Computed values

Formula  Symmetry  System  Method  Remark  Result  experiment
orthorhombic copper germanium selenide  -  -  GGA-PBEsol  -  atomic volume 21 A^3/atom  Cu2GeSe3 (Cc): volume 21.48 Å³/atom (293 K, diffraction)
Al2InN5Sc2  R3m, No. 160  -  GGA-PBEsol  -  calculated band gap 0.8 eV  -
gamma-P3N5  Imm2  at 4 GPa  GGA-PBEsol  -  atomic volume 9 A^3/atom  P3N5 (Imm2) at ambient pressure: volume 9.25 Å³/atom (diffraction)
Ta4Mo3  P6/mmm  -  HSE12  -  atomic volume 17 A^3/atom  -
antifluorite dimagnesium silicide  -  (001) biaxial strain, ε = +1%  DFT-LDA  -  E_strained − E_unstrained 1.699 meV/atom; average in-plane stress (tensile positive) 1.344 GPa  -
Fe5Hf  F-43m, No. 216  -  PET-OMat-S (machine-learned potential)  -  atomic volume 13 A^3/atom  -
MgZnCdSSe2  Cc  -  r2SCAN meta-GGA  -  directionally averaged hole effective mass (harmonic mean) 0.464 m₀; highest Γ-point phonon frequency of the simulation cell 342.1 1/cm; enthalpy of mixing ΔH_mix from the Cmc21 end members MgCd2SSe2 and MgZn2SSe2 0.811 meV/atom  -
F2O6P2Zr  P-3m1, No. 164  (0001) plane strained biaxially by +3%, remaining dimensions unchanged  rVV10  -  lowest ω_opt(Γ) (< 0 if imaginary) 71.07 1/cm  -
Au2PtZn  Cmm2, No. 35  -  BEEF-vdW  -  density of electronic states g(E) within roughly 0.4 eV on either side of the Fermi level 0.310 states/eV per atom  -
MgGa2O4  R3m  -  r2SCAN meta-GGA  without LO-TO splitting  highest-frequency Γ mode without LO–TO splitting 721 1/cm  MgGa2O4 (alloy, Fd-3m): highest zone-centre phonon 752.2 cm⁻¹ (Raman)
CuIn3Ni2  Cmmm, No. 65  -  HSE06 hybrid DFT  -  density of electronic states g(E) within roughly 0.2 eV on either side of the Fermi level 0.292 states/eV per atom  -
As2Ga4PSb  I-42m, No. 121  -  GGA-PBEsol  -  transverse elastic wave velocity in the polycrystal 2.840 km/s; θ_D^el 328.4 K  -
GaOSc3  Pmmm, No. 47  -  rev-vdW-DF2  -  E_f -1.6 eV atom⁻¹  -
Ca5O6Sr  C2/m, No. 12  (001) biaxial strain, ε = -0.5%  HISS  -  calculated band gap 6.0 eV  -
GeHf  P63/mmc, No. 194  initially NiAs-type  HSE06 hybrid DFT  doubtful: it includes the strain energy of another functional's geometry  E_f -0.6 eV atom⁻¹  -
SnZr3  Pm-3m, No. 221  -  PBEsol+SOC  -  atomic volume 21 A^3/atom  SnZr3 (Pm-3n): volume 22.31 Å³/atom (diffraction)
BrCl3Cs2I2Sn  Fmm2, No. 42  -  HSE06 hybrid DFT  -  calculated minimum vertical band gap 1.896 eV  -
potassium hexafluorotantalate(V) (KTaF6)  Fm-3m, No. 225  -  MS2  -  atomic volume 24 A^3/atom  -
HfNbO4  I-4m2, No. 119  -  MACE-MPA-0 (machine-learned potential)  -  Voigt–Reuss–Hill shear modulus 41.25 GPa; Young's modulus (Voigt–Reuss–Hill average) 112.6 GPa; elastic stiffness constant C11 249.9 GPa; elastic stiffness constant C12 134.1 GPa; elastic stiffness constant C13 94.73 GPa; elastic stiffness constant C33 155.7 GPa  -
Li5HF4  R-3m  -  r2SCAN+rVV10  -  atomic volume 8 A^3/atom  -
Pb4SSe2Te  Pm, No. 6  -  DFT-LDA  -  E_f -0.3 eV atom⁻¹  -
RhSbSe  P213, No. 198  -  HISS  -  calculated band gap 1.5 eV  -
InLa2Te  P4/mmm, No. 123  -  DFT-LDA  -  atomic volume 32 A^3/atom  -
alpha-BiO5PbV  -  uniaxial [001] strain of -1.5%  PET-OMAD-S (machine-learned potential)  -  atomic volume 15 A^3/atom  -